According to DFT (PBE), a neutral C interstitial in TiN (P63/mmc) (36-atom cell) has an average DOS within approximately ±0.4 eV of the Fermi level of 0.355 states/eV per atom.
According to DFT (PBE), D022 niobium trialuminide has an average DOS within approximately ±0.4 eV of the Fermi level of 0.143 states/eV per atom.
At the DFT (PBEsol) level, Al2 As1 Bi3 Ga2 (No. 42) (remark: doubtful) shows an average DOS within approximately ±0.4 eV of the Fermi level of 0.050 states/eV per atom.
At the DFT (PBE) level, a substitutional Al impurity at the Si site (site 3 of 5) in C3 Ge3 Si5 Sn1 (No. 6) (doped with 20% aluminum) (remark: doubtful: the average over energy may be far from the value at the Fermi level itself, and can even change the other way) shows an average DOS within approximately ±0.4 eV of the Fermi level of 0.103 states/eV per atom.
According to DFT-LDA, a neutral O interstitial in KSb2 (Fd-3m) (24-atom cell) (remark: doubtful: the k-mesh, or the interpolation on it, may be too coarse) has an average DOS within approximately ±0.4 eV of the Fermi level of 0.282 states/eV per atom.
At the DFT (PBEsol) level, LiSr2Ge3 (Pnnm) shows an average DOS within approximately ±0.4 eV of the Fermi level of 0.253 states/eV per atom.
At the r2SCAN meta-GGA level, platinum digermanide (No. 58) shows an average DOS within approximately ±0.4 eV of the Fermi level of 0.369 states/eV per atom.
According to vdW-DF-C09, Nb1 Se3 Te1 W1 (No. 6) has an average DOS within approximately ±0.4 eV of the Fermi level of 0.431 states/eV per atom.
According to DFT (PBEsol), Se1 Sn1 Ti1 (No. 156) has an average DOS within approximately ±0.4 eV of the Fermi level of 0.622 states/eV per atom.
At the DFT (PBE) level, a substitutional Al impurity at the Si site in A15 trichromium silicide (1/8 substitution) shows an average DOS within approximately ±0.4 eV of the Fermi level of 0.708 states/eV per atom.
At the DFT (PBE) level, a substitutional Al impurity at the Si site (next to 3 Ge, 2 Si and 5 W) in Ge1 Si5 W3 (No. 42) (1/15 substitution) shows an average DOS within approximately ±0.4 eV of the Fermi level of 0.176 states/eV per atom.
According to DFT (PBEsol), a substitutional Zn impurity at the Al site (next to 8 Al and 4 Ta) in Al6 Nb1 Ta1 (No. 123) (doped with 16.7% zinc) has an average DOS within approximately ±0.4 eV of the Fermi level of 0.303 states/eV per atom.
According to DFT (PBEsol), a substitutional vanadium impurity at the Hf site in cubic Laves phase HfZn2 (1/8 substitution) (remark: doubtful) has an average DOS within approximately ±0.4 eV of the Fermi level of 0.741 states/eV per atom, a spin polarisation of the electronic states near the Fermi level of -12.18 %, a total spin magnetic moment of the cell of 3.939 μB and a maximum site-projected spin moment of 2.279 μB.
According to PW91, a substitutional Ru impurity at the Fe site in filled skutterudite LaFe4Sb12 (doped with 25% ruthenium) (remark: doubtful) has an average DOS within approximately ±0.4 eV of the Fermi level of 0.344 states/eV per atom and a spin polarisation of the electronic states near the Fermi level of -25.50 %.
At the DFT (PBEsol) level, a substitutional P impurity at the Ge site (next to 2 Ge and 2 Sn) in Ge1 Sn1 (No. 6) (doped with 25% phosphorus) shows an average DOS within approximately ±0.4 eV of the Fermi level of 0.194 states/eV per atom.
According to TPSS, Al1 V3 (No. 223) (remark: doubtful) has an average DOS within approximately ±0.4 eV of the Fermi level of 1.394 states/eV per atom and a spin polarisation of the electronic states near the Fermi level of -6.76 %.
At the DFT-LDA level, a neutral Nb vacancy in HfNbN2 (P-3m1) (32-atom cell) shows an average DOS within approximately ±0.4 eV of the Fermi level of 0.290 states/eV per atom.
According to r2SCAN+rVV10, a substitutional Ir impurity at the Pt site in Mn1 Ni4 Pd2 Pt1 (No. 99) (1/4 substitution) has an average DOS within approximately ±0.4 eV of the Fermi level of 0.907 states/eV per atom, a spin polarisation of the electronic states near the Fermi level of -55.37 %, a total spin magnetic moment of the cell of 33.32 μB and a maximum site-projected spin moment of 3.830 μB.
According to DFT (PBEsol), a neutral missing Ti atom (site 2 of 3) in Hf1 N6 Ti5 (No. 12) (24-atom supercell) has an average DOS within approximately ±0.4 eV of the Fermi level of 0.343 states/eV per atom.
At the DFT (PBE) level, a substitutional Mn impurity at the Ti site in Ge1 Nb1 Si1 Ti1 (No. 8) (1/8 substitution) shows an average DOS within approximately ±0.4 eV of the Fermi level of 0.517 states/eV per atom, a spin polarisation of the electronic states near the Fermi level of 2.25 %, a total spin magnetic moment of the cell of 2.982 μB and a maximum site-projected spin moment of 2.769 μB.
According to LAK, In substituting for Ir (site 1 of 3) in Ir6Pt (R-3m) (16.7% In) has an average DOS within approximately ±0.4 eV of the Fermi level of 0.941 states/eV per atom.
According to rSCAN, 1T-platinum diselenide (No. 164) (ε_biaxial = +1.6%, strain plane (0001)) has an average DOS within approximately ±0.4 eV of the Fermi level of 0.223 states/eV per atom.
At the SCAN level, Mo2 W1 (No. 164) shows an average DOS within approximately ±0.4 eV of the Fermi level of 0.524 states/eV per atom.
At the DFT (PBEsol) level, substitutional Li in hcp scandium (1/36 substitution) shows an average DOS within approximately ±0.4 eV of the Fermi level of 1.684 states/eV per atom.
At the r2SCAN meta-GGA level, As1 Co2 Sb1 (No. 8) shows an average DOS within approximately ±0.4 eV of the Fermi level of 0.592 states/eV per atom.
At the r2SCAN meta-GGA level, a substitutional Pb impurity at the Mg site (next to 6 Cd and 6 Mg) in Cd1 Mg2 (No. 63) (1/24 substitution) (remark: doubtful) shows an average DOS within approximately ±0.4 eV of the Fermi level of 0.297 states/eV per atom.
At the DFT (PBE) level, a neutral missing Al atom in Cr3Si-type Mo3Al (32-atom supercell) (remark: doubtful: the average over energy may be far from the value at the Fermi level itself, and can even change the other way) shows an average DOS within approximately ±0.4 eV of the Fermi level of 0.458 states/eV per atom.
According to DFT (PBEsol), Al1 Ga3 Nb2 Sb4 Sc2 (No. 8) has an average DOS within approximately ±0.4 eV of the Fermi level of 0.445 states/eV per atom and a ΔE_mix vs. Amm2 ScNbGa2Sb2 and Amm2 ScNbAl2Sb2 of 17.73 meV/atom.
At the DFT (PBEsol) level, bcc molybdenum shows an average DOS within approximately ±0.4 eV of the Fermi level of 0.639 states/eV per atom, an intraband plasma frequency ωp (isotropic average) of 8.833 eV and a direction-averaged resistivity scaling figure of merit (ρ0λ) of 5.870 10⁻¹⁶ Ω m². As measured, it has a plasma energy of 7.46 eV (Drude fit by eye to infrared optical constants). As measured, Mo (Im-3m) has a product of resistivity and mean free path of 6.2 10⁻¹⁶ Ω m² (film, 295 K, by Fuchs' model, Fuchs-Sondheimer fit of resistivity against thickness).
At the DFT (PBE) level, As1 Mn2 O8 P1 (No. 38) shows an average DOS within approximately ±0.4 eV of the Fermi level of 0.138 states/eV per atom and a maximum site-projected spin moment of 3.660 μB.
At the DFT-LDA level, monoclinic molybdenum ditelluride shows an average DOS within approximately ±0.4 eV of the Fermi level of 0.358 states/eV per atom.
At the DFT (PBEsol) level, L12-ordered NiPd3 shows an average DOS within approximately ±0.4 eV of the Fermi level of 1.542 states/eV per atom, a spin polarisation of the electronic states near the Fermi level of -39.19 %, a Hill-averaged shear modulus GH of 68.92 GPa, a VRH Young's modulus of 185.8 GPa, a highest Gamma-point phonon wavenumber of the calculated cell of 240.8 1/cm and a maximum site-projected spin moment of 0.765 μB.